First-principles data

## monoclinic ZnGeCl6 (No. 5), two-dimensional crystal, 1-layer
MACE-MPA-0 (machine-learned potential) results
remark: doubtful: it includes the strain energy of another functional's geometry
E_form: -0.99 eV/atom

## trigonal CoCu3Sn4 (No. 164)
GGA-PBEsol results
E_form: -0.06 eV/atom

## rhombohedral ordered Mg0.25Cd0.25Zn0.5O (No. 160)
MACE-MPA-0 (machine-learned potential) results
E_form: -1.72 eV/atom

## rhombohedral YSc2In2N5 (No. 160)
PET-OMat-S (machine-learned potential) results
E_form: -1.01 eV/atom

## CaAlBSnO6 (R3)
SevenNet-0 (machine-learned potential) results
E_form: -2.42 eV/atom

## SnGeSi5C5 (Cm)
DFT-LDA results
remark: doubtful: it includes the strain energy of another functional's geometry
E_form: 0.63 eV/atom

## tetragonal cupric oxide (No. 131)
vdW-DF2 results
remark: doubtful: it includes the strain energy of another functional's geometry
E_form: -0.74 eV/atom
measured: CuO (monoclinic, C2/c): formation enthalpy = -157.3 kJ/mol

## monoclinic NbMo2S3Se3 (No. 8)
PET-OMat-S (machine-learned potential) results
remark: doubtful: it includes the strain energy of another functional's geometry
E_form: -0.81 eV/atom

## monoclinic Hf2ZrSe6 (No. 12), two-dimensional crystal, 1-layer
MACE-MPA-0+D3(BJ) (machine-learned potential) results
E_form: -1.26 eV/atom

## orthorhombic ScNbSiGe (No. 26)
MACE-MPA-0 (machine-learned potential) results
E_form: -0.60 eV/atom

## monoclinic MoReS4 (No. 6), two-dimensional crystal, 1-layer
GGA-PBE results
remark: doubtful: it includes the strain energy of another functional's geometry
E_form: -0.63 eV/atom

## rhombohedral ordered Ga0.5Al0.5P (No. 160)
MS2 results
remark: doubtful: it includes the strain energy of another functional's geometry
E_form: -0.59 eV/atom

## monoclinic SnSi5 (No. 12)
PET-OMAD-S (machine-learned potential) results
E_form: 0.08 eV/atom

## cubic Bi7Si (No. 221)
PET-OMat-S (machine-learned potential) results
E_form: 0.23 eV/atom

## aluminum arsenide
PET-MAD-S 1.6+D3(BJ) (machine-learned potential) results
E_form: -0.60 eV/atom
measured: formation enthalpy = -116.3 kJ/mol (zincblende, 300 K)

## orthorhombic ordered Hf0.5Zr0.5O2 (No. 50)
SevenNet-0 (machine-learned potential) results
E_form: -3.44 eV/atom

## rhombohedral ordered Na0.5Li0.5Ta0.5Nb0.5S3 (No. 146)
PET-OMat-S (machine-learned potential) results
E_form: -0.91 eV/atom

## monoclinic ordered Hf0.5Ti0.5O2 (No. 13)
DFT-LDA results
E_form: -3.67 eV/atom
measured: HfTiO4 (orthorhombic alpha-PbO2 type, disordered, Pbcn): formation enthalpy = -2034 kJ/mol (powder, 298 K, oxide-melt solution calorimetry with tabulated oxide enthalpies)

## monoclinic ZrSn3S8 (No. 12)
DFT-LDA results
remark: doubtful: it includes the strain energy of another functional's geometry
E_form: -0.77 eV/atom

## triclinic Cd10Hg2SeSTe10 (No. 1)
DFT-LDA results
remark: doubtful: it includes the strain energy of another functional's geometry
E_form: -0.35 eV/atom

## monoclinic ordered Si0.375Ge0.625 (No. 8)
PW91 results
remark: doubtful: it includes the strain energy of another functional's geometry
E_form: 0.10 eV/atom

## SnSi2Ge3N8 (Pm)
GGA-PBEsol results
remark: doubtful
E_form: -0.36 eV/atom

## monoclinic Ge2Si (No. 12)
GGA-PBEsol results
E_form: 0.01 eV/atom

## monoclinic TaReSi4 (No. 12)
PET-MAD-S 1.6 (machine-learned potential) results
E_form: -0.35 eV/atom

## orthorhombic germanium monosulfide, two-dimensional crystal, 1-layer
DFT-LDA results
remark: doubtful: it includes the strain energy of another functional's geometry
E_form: -0.23 eV/atom

## rhombohedral Bi2Te2Se (No. 166)
DFT-LDA results
E_form: -0.28 eV/atom
measured: formation enthalpy = -0.2106 eV/atom (powder, 298 K, EMF of concentration cells)

## 2H-molybdenum ditelluride, two-dimensional crystal, 1-layer
r²SCAN results
remark: doubtful: it includes the strain energy of another functional's geometry
E_form: -0.31 eV/atom

## W2MoGeSi5 (Cm)
GGA-PBE results
E_form: -0.31 eV/atom

## In4AsP3 (P-43m)
GGA-PBE results
E_form: -0.23 eV/atom

## Sn3PbTe4 (Pm-3m)
GGA-PBE results
E_form: -0.32 eV/atom

## orthorhombic strontium magnesium fluoride (No. 36)
SevenNet-l3i5 (machine-learned potential) results
E_form: -3.76 eV/atom

## trigonal lead bromide (No. 164), two-dimensional crystal, 1-layer
rev-vdW-DF2 results
E_form: -1.08 eV/atom